In the lab, KSrVO4 (Pnma) shows a = 7.4, b = 5.812, c = 9.961 Å (diffraction, on the paper's own axes).
Task: estimate the PBE result for orthorhombic KSrVO4 (Pnma, No. 62) ((100) biaxial strain, ε = +3%).
Answer: lattice constant a 7.420 Å, lattice constant b 6.107 Å, lattice constant c 10.38 Å, density 3.412 g/cm³, mean distance to the nearest neighbour 1.970 Å and shortest distance from Sr to its first shell of neighbours 2.618 Å

Task: estimate the PBEsol result for rhombohedral SbFe3O6 (R3, No. 146) (remark: doubtful).
Answer: computed band gap 0.00 eV

Q: What does HSE06@PBE give for orthorhombic ordered W0.25Mo0.75S2 (Pmm2, No. 25)?
A: The computed smallest direct gap is 1.930 eV.

Task: estimate the PBEsol result for monoclinic BaFe2P2I2 (C2/m, No. 12) (same cell size and shape as BaFe2P2Br2).
Answer: mean distance to the nearest neighbour 2.385 Å and mean distance from the I site to its 2 nearest neighbours 2.486 Å

Task: estimate the MACE-MPA-0 (machine-learned potential) result for Ta3Nb3In2 (Pmm2).
Answer: energy of formation 0.06 eV/atom

As measured, AlGa2N3 (alloy, P63mc) has a band gap of 4.09 eV (film, photoluminescence peak).
Q: What does r2SCAN give for monoclinic AlGa2N3 (Cm, No. 8)?
A: The computed band gap is 3.05 eV.

Q: What does r2SCAN+rVV10 give for trigonal Hf4S2Se3Te3 (P3m1, No. 156) (remark: doubtful)?
A: The density of states within about 0.4 eV of the Fermi level is 0.138 states/eV per atom.

Task: estimate the HSE06@PBE result for trigonal Cd6S5Se (P3m1, No. 156) (+1.6% biaxial strain in (10-10), no Poisson relaxation).
Answer: computed smallest direct gap 1.561 eV

Q: What does PET-OMat-S (machine-learned potential) give for tetragonal ZrNbN2 (P4/mmm, No. 123)?
A: The volume is 11.6 Å³/atom.

Task: estimate the PBEsol result for M'-type YTaO4 (-1% uniaxial strain parallel to [010]).
Answer: hole mass (harmonic mean over directions) 1.944 m_e

As measured, ScRu (Pm-3m) has a melting point of 2473 K (B2).
Q: What does PBEsol give for B2 ScRu (Pm-3m)?
A: The density of states within about 0.2 eV of the Fermi level is 0.902 states/eV per atom, the mean Fermi velocity is 5.301 10⁵ m/s and the melting point is 1831 K.

Task: estimate the HSE06 result for monoclinic ordered Hf0.5Zr0.5O2 (C2/m, No. 12).
Answer: computed band gap 5.73 eV

Task: estimate the PET-OMat-S (machine-learned potential) result for tetragonal ScCu2 (I4/mmm, No. 139).
Answer: energy of formation -0.26 eV/atom

Q: What does PBE give for tetragonal CaSnS3 (P4mm, No. 99)?
A: The energy of formation is -0.88 eV/atom.

Task: estimate the AM05 result for orthorhombic TiSiO4 (Cmmm, No. 65).
Answer: hole mass (harmonic mean over directions) 1.742 m_e

Q: What does PBE give for rhombohedral Ga2CS (R3m, No. 160) (-2% uniaxial strain parallel to [0001]) (remark: doubtful)?
A: The static permittivity is 13.2.